Calculations on In2Si2O7 (C2/m) (-1% uniaxial strain along [001]) with optB86b-vdW yield a V/N of 12.2 A^3/atom. Experiment gives unstrained In2Si2O7 (C2/m) a volume of 11.89 Å³/atom (300 K, diffraction).
Calculations on sudovikovite (PtSe2) with r²SCAN+rVV10+SOC yield a V/N of 21.3 A^3/atom. As measured, it has a volume of 20.18 Å³/atom (diffraction).
With DFT (PBEsol), we obtain for VRuCuZn (F-43m, #216) a V/N of 12.8 A^3/atom.
Calculations on HBiS2 (C2/m) with DFT-LDA yield a V/N of 22.0 A^3/atom.
Calculations on ordered Zr3Se0.5S1.5 (Amm2, #38) with HSE06+D3(BJ) yield a V/N of 18.7 A^3/atom.
Calculations on Al2Cu3Ge (R-3m) with DFT (PBEsol) yield a V/N of 13.7 A^3/atom.
With PET-OMAD-S (machine-learned potential), we obtain for AgAu2TeSe3I (Cm, #8) a V/N of 27.1 A^3/atom.
With DFT (PBEsol), we obtain for Pt7Mg (Fm-3m) a V/N of 15.0 A^3/atom.
Calculations on Ba2AuO2Br (R-3m) with PET-OMAD-S (machine-learned potential) yield a V/N of 26.5 A^3/atom.
With DFT (PBEsol), we obtain for ordered Ga0.25Al0.125In0.625N (P1, #1) a V/N of 13.6 A^3/atom.
With DFT (r2SCAN), we obtain for BaRuP (P4/nmm, #129) a V/N of 27.4 A^3/atom.
Calculations on BaMgTl2Cl6 (R-3) with hybrid DFT (HSE06) yield a V/N of 31.5 A^3/atom.
With hybrid DFT (HSE06), we obtain for NbWTiO9 (P3m1, #156) a V/N of 14.7 A^3/atom.
With DFT (PBEsol), we obtain for HfMo4 (R-3m) a V/N of 16.1 A^3/atom.
With hybrid DFT (HSE06), we obtain for K2PbF2Cl2 (I4/mmm) a V/N of 27.3 A^3/atom.
Calculations on Sc2OSeF2 (R-3m, #166) with hybrid DFT (HSE06) yield a V/N of 13.2 A^3/atom.
With DFT (PBEsol), we obtain for PbCd2Te3 (Imm2, #44) a V/N of 38.0 A^3/atom.
Calculations on Al2SSe2 (I41md, #109) with MACE-MPA-0 (machine-learned potential) yield a V/N of 27.8 A^3/atom.
Calculations on ordered YIn0.5Al0.5 (Amm2, #38) with DFT (r2SCAN) yield a V/N of 26.9 A^3/atom.
Calculations on TiRh2Al (I4/mmm) with OFR2 yield a V/N of 13.9 A^3/atom.
With MS0, we obtain for HfTiSn2C4 (P3m1) a V/N of 15.4 A^3/atom.
With DFT (PBEsol), we obtain for Nb3WO8 (Pm-3m) (+2.4% uniaxial strain along [111]) a V/N of 10.0 A^3/atom.
With DFT-LDA, we obtain for Al7P2As3Sb2 (R3m) a V/N of 23.3 A^3/atom.
Calculations on TiNb3Si8 (Cm, #8) with DFT (PBEsol) yield a V/N of 14.5 A^3/atom.
With optPBE-vdW, we obtain for WNbRuNi (Pmmm, #47) a V/N of 14.7 A^3/atom.
With SCAN+rVV10, we obtain for ZrNiAl (P63/mmc, #194) a V/N of 15.6 A^3/atom.
With r²SCAN+SOC, we obtain for Sc4InSnC2 (P-6m2) a V/N of 18.4 A^3/atom.
With DFT (r2SCAN), we obtain for Sr2ZrSnO6 (C2/m, #12) a V/N of 13.6 A^3/atom.
Calculations on BSeCl (Amm2, #38) (uniaxial [010] strain of -1%) with HSE06+D3 yield a V/N of 26.0 A^3/atom.
With vdW-DF3-opt2, we obtain for ordered Zn0.5Cd0.5Se (Cmmm, #65) a V/N of 26.8 A^3/atom.
Calculations on GeSi9 (R3m) with DFT (r2SCAN) yield a V/N of 20.4 A^3/atom.
With DFT (PBEsol), we obtain for ordered NaBeAs0.25P0.75 (I4mm, #107) a V/N of 15.9 A^3/atom.